- cubic gold (Au) (space group Fm$\bar{3}$m): LAK bulk modulus B 98 GPa; vs expt.: bulk modulus 173.2 GPa (298 K, isothermal)
- rhombohedral antimony telluride (space group R$\bar{3}$m): B3LYP (remark: it relaxed far from the starting structure) calculated band gap E$_{g}$ 1.34 eV; vs expt.: band gap 0.26 eV (rhombohedral tetradymite-type, 4.2 K, tunnelling spectroscopy)
- orthorhombic ZnBi2B2O7 (space group Pba2, #32), r2SCAN-optimized structure: DD-RSH-CAM with spin-orbit coupling calculated band gap E$_{g}$ 4.41 eV; vs expt.: ZnBi2B2O7 (phase not stated): band gap 3.03 eV
- monoclinic indium(III) bromide (InBr$_{3}$) (space group C2/m): SCAN calculated band gap E$_{g}$ 3.04 eV
- tetragonal Na$_{2}$MnGe$_{2}$Se$_{6}$ (space group I4/mcm): PBE V/N 27.7 Å³/atom; vs expt.: volume 26.19 Å³/atom (153 K, diffraction)
- hexagonal yttrium orthoaluminate: PBE enthalpy of formation -3.22 eV atom⁻¹; vs expt.: YAlO3 (perovskite, Pnma): formation enthalpy -1813.4 kJ/mol (298 K)
- xenotime holmium phosphate: revTPSS V/N 11.9 Å³/atom; vs expt.: volume 11.86 Å³/atom (diffraction)
- alpha-titanium(III) oxide: HSE06+D3 enthalpy of formation -3.08 eV atom⁻¹; vs expt.: formation enthalpy -1520.9 kJ/mol, or -3.1526 eV/atom (β, 298 K)
- monoclinic sodium trititanate (Na$_{2}$Ti$_{3}$O$_{7}$) (space group P2$_{1}$/m): PET-MAD, harmonic, on a structure that the potential relaxed and DFT didn't (remark: without LO-TO splitting) highest optical phonon frequency at Γ 881 cm-1
- hcp thulium (space group P6$_{3}$/mmc): r2SCAN+D4 V/N 30.3 Å³/atom; vs expt.: volume 30.27 Å³/atom (diffraction)
- hexagonal iron germanide: rVV10 enthalpy of formation -0.06 eV atom⁻¹
- BaCuSeF (space group P4/nmm): revPBE+D3 V/N 19.9 Å³/atom